Calculations on TiIrCoIn intermetallic [F$\bar{4}$3m, #216] (in the ScIrCoIn lattice) with DFT-r2SCAN yield a density of states N(E) averaged over approximately E$_{F}$ ± 0.2 eV of 0.375 states/eV per atom, a mean magnitude of the group velocity on the Fermi surface of 4.135 10⁵ m/s, a spin polarization near E$_{F}$ of 73.54 % and a maximum spin magnetic moment on a single atom of 1.498 μB.

With HSE06+D3, we obtain for Mg$_{2}$Al$_{2}$S$_{2}$Se$_{3}$ [P$\bar{3}$m1, #164] ([1$\bar{1}$00] axis strained uniaxially by -4.5%) a lowest zone-center optical phonon frequency (negative if imaginary) of 33.66 cm⁻¹.

With WC, we obtain for Zr$_{2}$TiGa intermetallic [P4/mmm, #123] (in the Zr$_{2}$TiSn lattice) a density of states N(E) averaged over approximately E$_{F}$ ± 0.2 eV of 1.023 states/eV per atom.

Calculations on RuGa$_{2}$ intermetallic [Fddd, #70] (-1% (100) biaxial strain) with DFT-r2SCAN yield an a-axis length of 4.758 Å, a lattice parameter b of 8.105 Å, a unit cell dimension c of 8.594 Å, a mass per unit volume of 9.640 g/cc, a mean nearest-neighbour distance of 2.540 Å and a d$_{min}$(Ru–first shell) of 2.540 Å. In experiments on RuGa2 (orthorhombic TiSi2 type, Fddd), a = 8.19, c = 8.712 Å (ceramic, powder XRD, on the paper's own axes).

With SCAN+rVV10, we obtain for ordered Sc$_{0.25}$Ga$_{0.25}$Al$_{0.5}$N [P$\bar{4}$2m, #111] (+1% (001) biaxial strain) a mean atomic volume of 11.6 Å^3/atom.

With TPSS, we obtain for magnesium silver aluminum selenide (Mg$_{2}$AgAlSe$_{4}$) [I$\bar{4}$2m, #121] a calculated E$_{gap}$ of 1.94 eV.

Calculations on bismuth indium telluride (BiInTe$_{2}$) [R$\bar{3}$m, #166] with HSE03 yield a calculated E$_{gap}$ of 0.00 eV.

With DFT-PBEsol, we obtain for ordered KAl$_{0.5}$Ga$_{0.5}$S$_{2}$ [C2, #5] a longitudinal sound velocity v$_{l}$ (polycrystalline) of 3.571 km s⁻¹, a shear sound speed (polycrystalline) of 2.015 km s⁻¹ and a Θ$_{D}$ (elastic) of 224.4 K.

Calculations on lead manganese fluoride (PbMnF$_{6}$) [R$\bar{3}$m, #166] with DFT-PBEsol yield an electron band mass of 0.81 mₑ.

With PET-OMat-S+D3(BJ) (machine-learned potential), we obtain for Ti$_{2}$Sn$_{3}$S$_{4}$Se$_{6}$ [P3m1, #156] a ΔE$_{f}$ of -0.71 eV per atom.

With DFT-PBEsol, we obtain for GaAl$_{2}$BN$_{4}$ [I$\bar{4}$, #82] (biaxially strained by -3% in the (001) plane, cell otherwise fixed) a total energy per atom referenced to zero strain of 30.07 meV atom⁻¹ and an average in-plane stress (tensile positive) of -17.68 GPa.

Calculations on barium magnesium oxide (Ba$_{3}$Mg$_{4}$O$_{7}$) [Immm, #71] with MACE-MPA-0 (machine-learned potential) (remark: doubtful: it relaxed to a cell whose proportions differ from the given one's by over 8%; without LO-TO splitting) yield a highest optical phonon frequency at Γ of 616 cm⁻¹.

Calculations on ilmenite-type CuVO$_{3}$ [R$\bar{3}$, #148] with DFT-r2SCAN yield a calculated E$_{gap}$ of 0.71 eV.

Calculations on LiCdTeI [R3m, #160] with DFT-PBEsol yield an elastic stiffness constant C$_{13}$ of 14.93 GPa, an elastic stiffness constant C$_{33}$ of 31.81 GPa, an elastic stiffness constant C$_{44}$ of 6.34 GPa, a Poisson's ratio from the Hill-averaged bulk and shear moduli of 0.344, a longitudinal sound velocity v$_{l}$ (polycrystalline) of 2.783 km s⁻¹ and a shear sound speed (polycrystalline) of 1.357 km s⁻¹.

With DFT-PBEsol, we obtain for RbLiCaSe2 [I-4m2] an elastic stiffness constant C$_{13}$ of 8.42 GPa, an elastic stiffness constant C$_{33}$ of 27.56 GPa, an elastic stiffness constant C$_{44}$ of 1.04 GPa and a Poisson's ratio from the Hill-averaged bulk and shear moduli of 0.363.

With DFT-r2SCAN, we obtain for titanium rhodium silicide (TiRh$_{2}$Si) [Fmmm, #69] a density of states N(E) averaged over approximately E$_{F}$ ± 0.4 eV of 0.484 states/eV per atom.